DFT results

## niobium monohydride (NbH) in I4/mmm, (0 0 1) facet, 5.9 Å thick layer
DFT (LDA) results
density of states within about 0.2 eV of the Fermi level: 0.988 states/eV per atom

## PdNiSi2 in Pmn21, neutral V_Ni, 32-atom cell, chemical potentials of the pure elements
DFT-r2SCAN results
remark: doubtful: it includes the strain energy of another functional's geometry
formation energy: 2.03 eV

## O'3-sodium nickel dioxide
DFT-PBEsol results
lattice constant a: 5.355 Å
lattice constant b: 2.830 Å
lattice constant c: 5.518 Å
measured: a = 5.321, b = 2.844, c = 5.582 Å (powder diffraction, on the paper's own axes)

## Ga5AlSb6 in P1
DFT-PBE results
calculated gap between filled and empty levels: 0.000 eV

## stishovite (silicon(IV) oxide), (1 1 0) facet, 11.8 Å thick layer
DFT-PBEsol results
mean distance to the nearest neighbour: 1.732 Å
distance between the film's outermost nuclei: 11.35 Å
shortest distance between two atoms: 1.674 Å

## PbBi, (110) film, around 12 Å thick, {100} surface in the parent cubic setting, substitutional Ga on the outermost Pb sites
DFT-PBE results
work function: 3.88 eV

## CoNiAlIn in I4/mmm
RPBE results
magnetic moment: 0.17 μB/atom

## La3Sc in Pm-3m
DFT-PBEsol results
density: 6.089 g/cm³
mean distance to the nearest neighbour: 3.544 Å
lattice constant a: 5.012 Å
mean distance from La to its 12 nearest neighbours: 3.544 Å
mean distance from Sc to its 12 nearest neighbours: 3.544 Å

## argutite (germanium(IV) oxide), (1 1 0) facet, 12.7 Å thick layer
DFT (LDA) results
calculated band gap: 1.26 eV
measured: bulk GeO2 (rutile, P42/mnm): band gap 4.68 eV (10 K, optical absorption)

## NbN, (10-10) film, about 8 Å thick
rev-vdW-DF2 results
density of states within about 0.2 eV of the Fermi level: 0.475 states/eV per atom

## BaSnS2 in P21/c, (0 1 0) facet, 5.9 Å thick layer
AM05 results
remark: doubtful: it includes the strain energy of another functional's geometry
surface energy: 0.21 J/m2

## Cd2HgS2Se in P3m1, neutral F_i, 24-atom cell, chemical potentials of the pure elements
DFT-PBE results
formation energy: -1.27 eV

## ScCuS2 in P3m1, (11-20) facet, 5.6 Å thick layer
DFT-HSE06 results
calculated band gap: 2.04 eV
measured: bulk ScCuS2 (P3m1): band gap 1.8 eV (optical absorption)

## C16 Al2Cu, (1 0 0) facet, 9.1 Å thick layer
EAM (force field) results
surface energy: 1.31 J/m2

## Bi3Sb3Se4Te5 in P1, As_Se (next to 3 Bi), 1/8 substitution
r²SCAN+D3(BJ) results
substitution energy: 1.14 eV

## chalcopyrite zinc tin diphosphide in I-42d, (1 1 0) facet, 4.0 Å thick layer
PBE0@PBE results
calculated smallest direct gap: 2.918 eV
measured: bulk ZnSnP2 (I-42d): band gap 1.66 eV

## PtAsF in P3m1, sheet, number of layers: 5
rev-vdW-DF2 results
remark: doubtful
cleavage energy: 0.98 J/m2

## TiNbO4 in Cmmm, (0 1 0) facet, 10.2 Å thick layer
DFT-PBE results
work function: 4.26 eV

## tetrataenite (NiFe), (1 0 1) facet, 12.1 Å thick layer
DFT-PBEsol results
surface energy: 2.52 J/m2

## cubic Ag2O in Pn-3m, (111) surface, 10.9 Å film
MACE-MPA-0+D3(BJ) (machine-learned potential) results
surface energy: 0.78 J/m2

## InGaSSe in P3m1, Br_S (next to 3 In), 1/8 substitution
PBE+D3(BJ) results
substitution energy: 0.85 eV

## NbMoSe4 in Cm
PBE+D3(BJ) results
mean spacing of the layers: 6.170 Å

## Nb2Se3S, sheet
GFN1-xTB (tight binding) results
density of states within about 0.4 eV of the Fermi level: 1.044 states/eV per atom

## Zn3S2Se in R3
SevenNet-0 (machine-learned potential) results
formation energy: -0.77 eV/atom

## InGaAlAs3 in P3m1
DFT-r2SCAN results
lattice constant a: 4.111 Å
lattice constant c: 10.10 Å

## TiTaGe2Si2 in C2
DFT-r2SCAN results
volume: 15.1 Å³/atom

## magnesium metagermanate (MgGeO3) in C2/m, neutral V_O (site 3 of 3), 30-atom cell, chemical potentials of the pure elements
MACE-MPA-0 (machine-learned potential) results
formation energy: 3.77 eV

## WGeSi in C2/m, neutral W vacancy, 36-atom cell
DFT-PBE results
density of states within about 0.4 eV of the Fermi level: 0.178 states/eV per atom

## BaPI in Cc, (0 1 0) facet, 5.1 Å thick layer
revPBE+D3(BJ) results
remark: doubtful: the cells may differ in a second way, such as a distortion that only some of them made, so their differences needn't come from the stated change
electron affinity: 2.51 eV

## Na2ZnS2 in Ibam, neutral V_Zn, 30-atom cell, chemical potentials of the pure elements
DFT-PBEsol results
remark: doubtful: it includes the strain energy of another functional's geometry
formation energy: 3.74 eV

## strontium hafnium oxide (SrHfO3) in Cmcm, N_O (site 3 of 3), doped with 8.33% nitrogen
revTPSS results
net spin moment of the cell: 1 μB
largest spin moment on one atom: 0.510 μB

## NaCrSe2 in R-3m
DFT-r2SCAN results
largest spin moment on one atom: 3.174 μB
measured: ordered moment 2.36 μB (for Cr, powder neutron diffraction)